Simulation summary

rhombohedral SrGeS₂ (R3̄m)
functional: DFT-HSE06
calculated density: 3.911 g/cm^3
mean nearest-neighbour distance: 2.838 Å
unit-cell parameter a: 4.070 Å
lattice constant c: 19.93 Å
mean distance d_avg of the 6 nearest atoms from the Ge site: 2.796 Å

tetragonal Au₂InSi₃ (P4̄m2)
functional: DFT-r2SCAN
calculated density: 8.396 g/cm^3
mean nearest-neighbour distance: 2.641 Å
unit-cell parameter a: 4.384 Å
lattice constant c: 6.102 Å
mean distance between the Si site and its first-shell neighbors: 2.788 Å

VTaCO (P-6m2)
functional: DFT-r2SCAN
calculated density: 9.231 g/cm^3
mean nearest-neighbour distance: 2.053 Å
unit-cell parameter a: 3.556 Å
lattice constant c: 4.270 Å
mean distance d_avg of the 5 nearest atoms from the O site: 2.086 Å

orthorhombic Ta₃AlC (Cmcm)
functional: DFT-r2SCAN
calculated density: 13.09 g/cm^3
mean nearest-neighbour distance: 2.287 Å
unit-cell parameter a: 3.176 Å
cell parameter along the b axis: 10.95 Å
lattice constant c: 8.491 Å
mean distance d_avg of the 8 nearest atoms from the Al site: 2.727 Å

tetragonal AgCuAl (I4mm)
functional: DFT-PBEsol
calculated density: 7.776 g/cm^3
mean nearest-neighbour distance: 2.587 Å
unit-cell parameter a: 3.123 Å
lattice constant c: 8.688 Å
mean distance d_avg of the 14 nearest atoms from the Al site: 2.809 Å

monoclinic Si₂Ge₃C (Cm)
functional: DFT-r2SCAN
calculated density: 4.543 g/cm^3
mean nearest-neighbour distance: 2.103 Å
unit-cell parameter a: 12.19 Å
cell parameter along the b axis: 3.630 Å
lattice constant c: 5.213 Å
β angle of the conventional unit cell: 115.0 degrees

tetragonal ordered K₀.₅Rb₀.₅NaSe (P4mm)
functional: DFT-r2SCAN
calculated density: 3.027 g/cm^3
mean nearest-neighbour distance: 3.079 Å
unit-cell parameter a: 4.816 Å
lattice constant c: 7.770 Å
mean distance d_avg of the 9 nearest atoms from the K site: 3.578 Å

alpha-CaF₂, +0.75% uniaxial strain along [110]
functional: DFT-r2SCAN
calculated density: 3.213 g/cm^3
mean nearest-neighbour distance: 2.351 Å
minimum distance from Ca to its nearest neighbors: 2.351 Å
distance from Ca to its farthest first-shell neighbor: 2.364 Å
strain averaged over the two transverse directions: -0.228 %
experiment: unstrained CaF2 (CaF2 type, Fm-3m): density 3.18 g/cm³

lonsdaleite (C) (P63/mmc), started as lonsdaleite
functional: r2SCAN+rVV10
calculated density: 3.525 g/cm^3
mean nearest-neighbour distance: 1.537 Å
unit-cell parameter a: 2.504 Å
lattice constant c: 4.170 Å
min. NN distance for C: 1.537 Å
experiment: a = 2.518, c = 4.183 Å (polycrystal, XRD Rietveld refinement); C (phase not stated): density 2.3 g/cm³ (less dense of two forms listed)

hexagonal BeZn₂SeTe₂ (P6₃mc)
functional: DFT-r2SCAN
calculated density: 5.324 g/cm^3
mean nearest-neighbour distance: 2.442 Å
unit-cell parameter a: 4.103 Å
lattice constant c: 20.28 Å
mean distance between the Se site and its first-shell neighbors: 2.241 Å

tetragonal Pb₂GeS₂Se (I4/mmm)
functional: DFT-r2SCAN
calculated density: 6.909 g/cm^3
mean nearest-neighbour distance: 2.819 Å
unit-cell parameter a: 4.139 Å
lattice constant c: 17.68 Å
mean distance d_avg of the 6 nearest atoms from the Ge site: 2.852 Å

tetragonal ordered PbS₀.₂₅Se₀.₇₅ (P4/mmm)
functional: DFT-r2SCAN
calculated density: 7.913 g/cm^3
mean nearest-neighbour distance: 3.039 Å
unit-cell parameter a: 4.330 Å
lattice constant c: 12.29 Å
mean distance d_avg of the 6 nearest atoms from the Pb site: 3.065 Å

trigonal SrMgAu₂Si₂ (P3̄m1)
functional: DFT-r2SCAN
calculated density: 7.651 g/cm^3
mean nearest-neighbour distance: 2.701 Å
unit-cell parameter a: 4.332 Å
lattice constant c: 7.505 Å
mean distance d_avg of the 7 nearest atoms from the Au site: 2.733 Å

trigonal ordered Cd₀.₅Zn₀.₅Te (P3m1)
functional: DFT-r2SCAN
calculated density: 5.644 g/cm^3
mean nearest-neighbour distance: 2.701 Å
unit-cell parameter a: 4.460 Å
lattice constant c: 7.394 Å
min. NN distance for Cd: 2.799 Å

hexagonal YRuSi (P6̄m2)
functional: DFT-r2SCAN
calculated density: 6.156 g/cm^3
mean nearest-neighbour distance: 2.602 Å
unit-cell parameter a: 4.057 Å
lattice constant c: 4.126 Å
mean distance d_avg of the 3 nearest atoms from the Si site: 2.342 Å

LuHfZr2 (Cmmm)
functional: DFT-PBEsol
calculated density: 9.698 g/cm^3
mean nearest-neighbour distance: 3.177 Å
unit-cell parameter a: 6.393 Å
cell parameter along the b axis: 9.035 Å
lattice constant c: 3.177 Å
mean distance d_avg of the 12 nearest atoms from the Lu site: 3.189 Å

rhombohedral In₇PAs₄Sb₂ (R3m)
functional: DFT-r2SCAN
calculated density: 5.455 g/cm^3
mean nearest-neighbour distance: 2.653 Å
unit-cell parameter a: 4.391 Å
lattice constant c: 75.37 Å
mean distance d_avg of the 4 nearest atoms from the In site: 2.692 Å

InGaSb2 (Pmc21)
functional: DFT-r2SCAN
calculated density: 5.570 g/cm^3
mean nearest-neighbour distance: 2.701 Å
unit-cell parameter a: 4.465 Å
cell parameter along the b axis: 7.754 Å
lattice constant c: 7.371 Å
mean distance d_avg of the 4 nearest atoms from the Sb site: 2.748 Å

CuAl2 (Immm)
functional: DFT-PBEsol
calculated density: 4.549 g/cm^3
mean nearest-neighbour distance: 2.669 Å
unit-cell parameter a: 2.727 Å
cell parameter along the b axis: 3.708 Å
lattice constant c: 8.484 Å
mean distance d_avg of the 10 nearest atoms from the Cu site: 2.680 Å
experiment: CuAl2 (θ, I4/mcm): density 4.27 g/cm³

L12 TiAl3 (Pm-3m), -0.5% biaxial strain in the (001) plane
functional: DFT-r2SCAN
calculated density: 3.480 g/cm^3
mean nearest-neighbour distance: 2.783 Å
minimum distance from Al to its nearest neighbors: 2.783 Å
distance from Al to its farthest first-shell neighbor: 2.794 Å
strain along the (001) plane normal: 0.304 %
experiment: unstrained TiAl3 (I4/mmm): density 3.36 g/cm³

tetragonal ScYN₂ (P4/nmm)
functional: DFT-r2SCAN
calculated density: 5.101 g/cm^3
mean nearest-neighbour distance: 2.256 Å
unit-cell parameter a: 3.349 Å
lattice constant c: 9.393 Å
mean distance d_avg of the 6 nearest atoms from the Y site: 2.396 Å

orthorhombic Nb₃CoIr₂Al₆ (Cmmm)
functional: DFT-r2SCAN
calculated density: 8.326 g/cm^3
mean nearest-neighbour distance: 2.594 Å
unit-cell parameter a: 4.108 Å
cell parameter along the b axis: 12.32 Å
lattice constant c: 6.965 Å
mean Nb–neighbor distance (12 nearest neighbors): 2.876 Å

rhombohedral Hf₂NbCN (R3m)
functional: DFT-r2SCAN
calculated density: 11.52 g/cm^3
mean nearest-neighbour distance: 2.251 Å
unit-cell parameter a: 3.209 Å
lattice constant c: 23.08 Å
mean distance d_avg of the 3 nearest atoms from the Nb site: 2.222 Å

cubic Mg₄ZnCd₃Hg₄ (P4̄3m)
functional: DFT-r2SCAN
calculated density: 7.670 g/cm^3
mean nearest-neighbour distance: 2.759 Å
unit-cell parameter a: 6.557 Å
mean distance d_avg of the 10 nearest atoms from the Hg site: 3.104 Å

tetragonal BaAg₃Si (I4mm)
functional: DFT-PBEsol
calculated density: 7.293 g/cm^3
mean nearest-neighbour distance: 2.696 Å
unit-cell parameter a: 4.697 Å
lattice constant c: 10.09 Å
mean distance d_avg of the 5 nearest atoms from the Si site: 2.528 Å

trigonal In₄NSb₃ (P3m1)
functional: DFT-r2SCAN
calculated density: 5.803 g/cm^3
mean nearest-neighbour distance: 2.585 Å
unit-cell parameter a: 4.371 Å
lattice constant c: 14.50 Å
mean distance d_avg of the 4 nearest atoms from the N site: 2.456 Å

tetragonal PdCl₄ (I4₁md)
functional: DFT-r2SCAN
calculated density: 3.603 g/cm^3
mean nearest-neighbour distance: 2.300 Å
unit-cell parameter a: 7.828 Å
lattice constant c: 7.466 Å
mean distance between the Cl site and its first-shell neighbors: 2.366 Å

orthorhombic PtPd₃ (Pmm2)
functional: DFT-r2SCAN
calculated density: 14.18 g/cm^3
mean nearest-neighbour distance: 2.729 Å
unit-cell parameter a: 2.746 Å
cell parameter along the b axis: 4.632 Å
lattice constant c: 4.737 Å
mean distance d_avg of the 12 nearest atoms from the Pd site: 2.773 Å

NaLiZn2I6 (Cm)
functional: DFT-r2SCAN
calculated density: 4.317 g/cm^3
mean nearest-neighbour distance: 2.686 Å
unit-cell parameter a: 19.45 Å
cell parameter along the b axis: 4.336 Å
lattice constant c: 8.580 Å
β angle of the conventional unit cell: 101.4 degrees

rock-salt CdO, -1.6% uniaxial strain along [001]
functional: DFT-r2SCAN
calculated density: 8.223 g/cm^3
mean nearest-neighbour distance: 2.315 Å
minimum distance from Cd to its nearest neighbors: 2.315 Å
distance from Cd to its farthest first-shell neighbor: 2.366 Å
strain averaged over the two transverse directions: 0.573 %
experiment: unstrained CdO (cubic, Fm-3m): density 8.238 g/cm³ (300 K, X-ray cell volume)

trigonal In₂GaAl₃Sb₆ (P3m1)
functional: DFT-r2SCAN
calculated density: 4.927 g/cm^3
mean nearest-neighbour distance: 2.698 Å
unit-cell parameter a: 4.434 Å
lattice constant c: 21.99 Å
mean distance d_avg of the 4 nearest atoms from the Sb site: 2.728 Å

orthorhombic CoB (Cmcm)
functional: DFT-r2SCAN
calculated density: 7.595 g/cm^3
mean nearest-neighbour distance: 1.943 Å
unit-cell parameter a: 2.840 Å
cell parameter along the b axis: 7.123 Å
lattice constant c: 3.015 Å
mean distance d_avg of the 7 nearest atoms from the Co site: 2.098 Å
experiment: CoB (Pnma): density 7.32 g/cm³ (theoretical density)